HfZr3 [P-6m2] was studied in PBEsol, where its atomic volume equals 22 Å³/atom.

A two-dimensional crystal of AgP2BiSe6 [R-3] (number of layers: 2) was studied in PET-MAD-S 1.6+D3(BJ) (machine-learned potential), where its cleaving energy equals 0.3 J/m2.

a (100)-oriented NbAs2 surface [C2/m] (16.4 Å thick layer) was studied in r2SCAN, where its work function equals 4.7 eV.

Within vdW-DF2, a neutral Al vacancy defect (VAl) (6-fold site) in θ-Al2O3 (calculated in a cell of 30 atoms) is found to have a total spin magnetic moment of the cell of 3 μ_B and a maximum site-projected spin moment of 0.510 μ_B.

Within PBEsol, Sb replacing Sn (SbSn) in a sheet of HfSnMoS6 (1 of 4 replaced) is found to have a unit cell dimension a of 6.235 Å, a vertical height h between the lowest and highest atoms of 2.839 Å, a doped-site bond distance d_avg, averaged over the 6 nearest neighbours of 2.582 Å and a change in the in-plane area per atom of -0.034 %.

Within PBE, C replacing N (CN) in rock-salt TiN [Fm-3m] (1 of 16 replaced) (remark: doubtful) is found to have a substitutional energy of 1.4 eV.

A neutral S vacancy defect (VS) in Cd2SSe [R-3m] (calculated in a cell of 28 atoms) was studied in LDA, where its DOS within ~0.4 eV of EF equals 0.120 states/eV per atom.

Within r2SCAN, a neutral Ti vacancy in B2 TiRu [Pm-3m] (32-atom cell, Ti-rich) is found to have a defect formation enthalpy ΔHf of 4.2 eV.

Within PBEsol, Fe7Co5NiPt [Amm2] (remark: doubtful: it includes the strain energy of another functional's geometry) is found to have a ΔEf of 0.0 eV per atom.

Within vdW-DF-C09, Li4AgCuSb2 [R3m] is found to have a directionally averaged hole effective mass (harmonic mean) of 0.102 m₀.

Within LDA, LiPt [P-6m2] (remark: doubtful) is found to have a DOS within ~0.2 eV of EF of 0.284 states/eV per atom.

Within r2SCAN, TaNbO5 [Pmc2_1] is found to have a bulk modulus K of 23 GPa.

Within PBE, a (100)-oriented Sc3In2N5 surface [C2/m] (18.4 Å thick layer) (remark: doubtful: it includes the strain energy of another functional's geometry) is found to have an E_surf of 2.2 J/m2.

Within PBEsol, a (100)-oriented monoclinic Y2O3 surface (4.5 Å thick layer) is found to have a calculated smallest direct gap of 3.165 eV. When bulk Y2O3 (Ia-3) is measured, the band gap is 5.6 eV (approximate value).

Ni replacing vanadium (Ni_V) in NbVN2 [Pmm2] (1 of 8 replaced) was studied in PET-OMat-S (machine-learned potential), where its substitutional energy equals 3.4 eV.

Within r2SCAN, Mg2CdHg2S2Te3 [Cm] is found to have an electron effective mass of 0.14 m₀.

Within PBE, Li3Cu2Cl5 [C2/m] is found to have an electron effective mass of 0.54 m₀.

Within MACE-MPA-0+D3(BJ) (machine-learned potential), S [P3_121] (remark: doubtful: it relaxed to a cell whose proportions differ from the given one's by over 8%) is found to have an atomic volume of 27 Å³/atom. Measurements on S (Fddd) find a volume of 25.76 Å³/atom (298 K, diffraction).

Within LDA, a (110)-oriented B2 CeTe surface (8.0 Å thick layer) is found to have a DOS within ~0.2 eV of EF of 4.309 states/eV per atom, a spin polarisation in the vicinity of the Fermi level of 78.78 % and a maximum site-projected spin moment of 1.106 μ_B.

Within PBEsol, a neutral Nb vacancy defect (VNb) (site 2 of 2) in TaNb3N4 [P-6m2] (pure-element reservoirs, 32-atom supercell) is found to have a defect formation enthalpy ΔHf of 2.5 eV.

Within r²SCAN+D3(BJ), Bi replacing Se (BiSe) in TaWS2Se2 [P-6m2] (1 of 8 replaced) (remark: doubtful) is found to have a DOS within ~0.4 eV of EF of 0.432 states/eV per atom.

Within SCAN, a (100)-oriented HfO2 surface [Pca2_1] (10.4 Å thick layer) is found to have an EA of 2.9 eV. When HfO2 (phase not stated) is measured, the electron affinity is 2.7 eV.

a (001)-oriented WGeSi surface [C2/m] (18.3 Å thick layer) was studied in PBEsol, where its work function equals 4.9 eV.

A neutral Sn vacancy defect (VSn) in ZnSnPAs [P3m1] (calculated in a cell of 36 atoms) was studied in HSE06 (remark: doubtful), where its total spin magnetic moment of the cell equals 0.000 μ_B and its maximum site-projected spin moment equals 0.001 μ_B.

MgZnGeO4 [Imma] was studied in PBEsol, where its ΔEf equals -2.0 eV per atom.

Within PBE, a neutral S vacancy defect (VS) in a sheet of HfSSe (calculated in a cell of 36 atoms) (remark: doubtful) is found to have a work function of 4.7 eV.

Within PET-MAD-S 1.6 (machine-learned potential), a (100)-oriented PtNiGe2 surface [Pmn2_1] (3.6 Å thick layer) is found to have an E_surf of 1.0 J/m2.

Within HSE06, buetschliite (K2CaC2O6) is found to have a calculated largest energy gap near the Fermi level of 6.358 eV and a calculated gap between the highest occupied and lowest unoccupied levels of 6.358 eV.

SiGe3C4 [Pm-3m] was studied in MACE-MPA-0 (machine-learned potential), where its atomic volume equals 10 Å³/atom.

Within revTPSS, a (11-20)-oriented Pb2SeTe surface [R-3m] (8.9 Å thick layer) (remark: doubtful: it includes the strain energy of another functional's geometry) is found to have an E_surf of 0.3 J/m2.

Ta2NbP3 [P-62m] was studied in PBEsol, where its bulk modulus K equals 211 GPa.

Pb replacing Sb (PbSb) in Cu2Sb [P4/nmm] (doped with 12.5% lead) was studied in optB86b-vdW, where its DOS within ~0.4 eV of EF equals 0.301 states/eV per atom.